First-principles data

vdW-DF-cx gives orthorhombic Al2W3O12 (remark: without LO-TO splitting) a highest Γ-point phonon frequency of 1036 cm^-1.

Experimentally, CeRhIn5 (P4/mmm) has a bulk modulus of 82.5 GPa (tetragonal HoCoGa5 type, single crystal, 300 K, resonant ultrasound spectroscopy). optB88-vdW gives CeRhIn5 (P4/mmm) a bulk modulus B of 69 GPa.

revPBE+D3 predicts that orthorhombic BaTi4O9 (Pmmn, #59) has a formation energy per atom of -3.00 eV atom⁻¹.

Experimentally, Fe2(SeO3)3 (P63/m) has a volume of 14.04 Å³/atom (293 K, diffraction). PBEsol predicts that hexagonal Fe2(SeO3)3 (P6_3/m, #176) has an atomic volume of 14.2 Å³ per atom.

revPBE predicts that monoclinic LiNb3O8 (P2_1/c, #14) (remark: of the electrons alone, at long wavelengths) has an optical refractive index of 2.31 and an optical anisotropy Δn of 0.136.

r2SCAN gives B2 ScRh a crystal cohesive energy of 5.81 eV atom⁻¹.

Experimentally, RhAl (Pm-3m) has a = 2.98 Å (CsCl type). PBE gives B2 RhAl (Pm-3m) a unit-cell edge length a of 3.001 Å.

r²SCANh predicts that monoclinic NaSmP2S6 (P2_1/c, #14) has a unit-cell edge length a of 11.717 Å, a unit-cell edge length b of 7.349 Å, a c-axis lattice parameter of 11.117 Å and an angle β between lattice vectors a and c of 111.63 deg.

Experimentally, CaMg(CO3)2 (R-3) has a volume of 10.71 Å³/atom (diffraction). r²SCAN, at 300 K with vibrations gives dolomite CaMg(CO3)2 (R-3) an atomic volume of 10.8 Å³ per atom.

When CePt2 (Fd-3m) is measured, a = 7.73 Å (polycrystal, X-ray diffraction). revPBE predicts that cubic CePt2 (Fd-3m, #227) has a unit-cell edge length a of 7.811 Å.

vdW-DF2 predicts that InTe-II (remark: the same as without the splitting, since it is a metal in vdW-DF2) has a highest zone-center phonon frequency with LO-TO splitting of 53.0 cm^-1.

In the lab, La3Te4 (I-43d) shows a Debye temperature of 205 K (calorimetric, low-temperature heat capacity). rev-vdW-DF2 predicts that Th3P4-type La3Te4 has a longitudinal wave velocity v_l of 3.63 km/s, a transverse sound speed c_T of 1.96 km/s and a θ_Debye of 205 K.

LDA gives rock-salt TiN (remark: the same as without the splitting, since it is a metal in LDA) a highest zone-center phonon frequency with LO-TO splitting of 553 cm^-1.

When TiNiSn (F-43m) is measured, the volume is 17.44 Å³/atom (diffraction). vdW-DF3-opt2 gives half-Heusler TiNiSn an atomic volume of 17.2 Å³ per atom.

Measurements on Ba3V2O8 (R-3m) find a volume of 15.88 Å³/atom (diffraction). r2SCAN gives rhombohedral Ba3V2O8 (R-3m, #166) an atomic volume of 15.9 Å³ per atom.

In the lab, Tb3Fe5O12 (Ia-3d) shows a volume of 12.02 Å³/atom (diffraction). HSE06 gives Tb3Fe5O12 (Ia-3d) an atomic volume of 11.9 Å³ per atom.

Experimentally, PbCO3 (Pnma) has a formation enthalpy of -700 kJ/mol (cerussite, 298 K). rev-vdW-DF2 predicts that cerussite (PbCO3) (Pnma) has a formation energy per atom of -1.48 eV atom⁻¹.

In the lab, Bi4Ge3O12 (I-43d) shows a band gap of 4.1 eV (eulytite, 298 K, approximate value). HSE06 predicts that cubic Bi4Ge3O12 (I-43d, #220) has a computed bandgap energy of 5.00 eV.

As measured, Ni3TeO6 (R3) has a volume of 10.37 Å³/atom (292 K, diffraction). BLYP predicts that rhombohedral Ni3TeO6 (R3, #146) has an atomic volume of 11.1 Å³ per atom.

Experimentally, KI (Fm-3m) has an electronic permittivity of 2.69 (NaCl type). PBEsol predicts that cubic KI (Fm-3m, #225) has an ε_inf of 2.95.

In experiments on Mn2Sb (P4/nmm), the ordered moment is 3.87 μB (Cu2Sb type, for Mn, M(II) site). revPBE+D3 gives tetragonal Mn2Sb a spin magnetic moment μ_S on the manganese atom of 3.18 μ_B.

Experimentally, CuCl2 (C2/m) has an ordered moment of 0.5 μB (monoclinic layered, for Cu, 2 K, neutron powder diffraction). SCAN gives tolbachite (CuCl2) a spin magnetic moment μ_S on the copper atom of 0.59 μ_B.

vdW-DF-cx predicts that MnPSe3 (R-3) has a formation energy per atom of -0.23 eV atom⁻¹.

In experiments on LuFe2 (Fd-3m), a = 7.217 Å (MgCu2 type). AM05 predicts that C15 LuFe2 has a unit-cell edge length a of 7.000 Å.

Experiment gives PbB4O7 (Pmn21) a = 10.86, b = 4.463, c = 4.251 Å (293 K, diffraction, on the paper's own axes). vdW-DF-cx predicts that PbB4O7 (Pmn21) has a unit-cell edge length a of 10.851 Å, a unit-cell edge length b of 4.461 Å and a c-axis lattice parameter of 4.253 Å.

When Fe2GeO4 (Fd-3m) is measured, the ordered moment is 4.05 μB (for Fe, the largest amplitude of a modulated moment, at 1.8 K, by neutron diffraction, on a powder). RPBE predicts that spinel Fe2GeO4 has a spin magnetic moment μ_S on the iron atom of 3.44 μ_B.

Experimentally, NaClO3 (P213) has a static permittivity of 5.76 (301 K, at 1 kHz, constant stress). LDA predicts that cubic NaClO3 has a static ε_r of 5.3.

As measured, Li (Im-3m) has a shear modulus of 4.3 GPa (bcc), a Young's modulus of 11.7 GPa (bcc), a Poisson's ratio of 0.3734 (298 K, quasi-isotropic), a C11 of 13.5 GPa (bcc, 298 K) and a C12 of 11.4 GPa (bcc, 298 K). r²SCAN+D4 predicts that bcc Li has a polycrystalline shear modulus G of 4.55 GPa, an orientation-averaged Young's modulus of 12.2 GPa, a polycrystalline Poisson's ratio ν of 0.345, a C11 of 14.3 GPa, a C12 of 12.5 GPa and a C13 of 12.5 GPa.

Experiment gives ZrCl3 (P63/mcm) a = 6.384, c = 6.134 Å (powder, Guinier X-ray diffraction). HSE06 gives ZrCl3 (P63/mcm) a unit-cell edge length a of 7.171 Å and a c-axis lattice parameter of 6.092 Å.

In experiments on NaI (Fm-3m), the longitudinal speed of sound is 2.72 km/s (298 K), the transverse speed of sound is 1.518 km/s (NaCl structure, polycrystal, derived from elastic constants and density, VRH average) and the Debye temperature is 164 K (rocksalt, calorimetric, low-temperature limit). r²SCAN+rVV10 gives rock-salt NaI a longitudinal wave velocity v_l of 2.97 km/s, a transverse sound speed c_T of 1.70 km/s and a θ_Debye of 174 K.

As measured, Tl6SI4 (P4/mnc) has a volume of 36.69 Å³/atom (293 K, diffraction). revPBE+D3 gives tetragonal Tl6SI4 (P4/mnc, #128) an atomic volume of 37.0 Å³ per atom.

Experimentally, LiH (Fm-3m) has a = 4.08 Å (NaCl type, 298 K). rVV10 gives NaCl-type LiH a unit-cell edge length a of 4.000 Å.